Computed values

As measured, BN (hexagonal (h-BN), P63/mmc) has a smallest direct gap of 6.4 eV (film, 300 K, photocurrent spectroscopy).
Q: What does non-SCC DFTB+LJ (tight binding) give for BN (space group P6<sub>3</sub>/mmc) ((0001)-plane biaxial strain: +2.4%)?
A: The calculated smallest direct gap is 3.427 eV.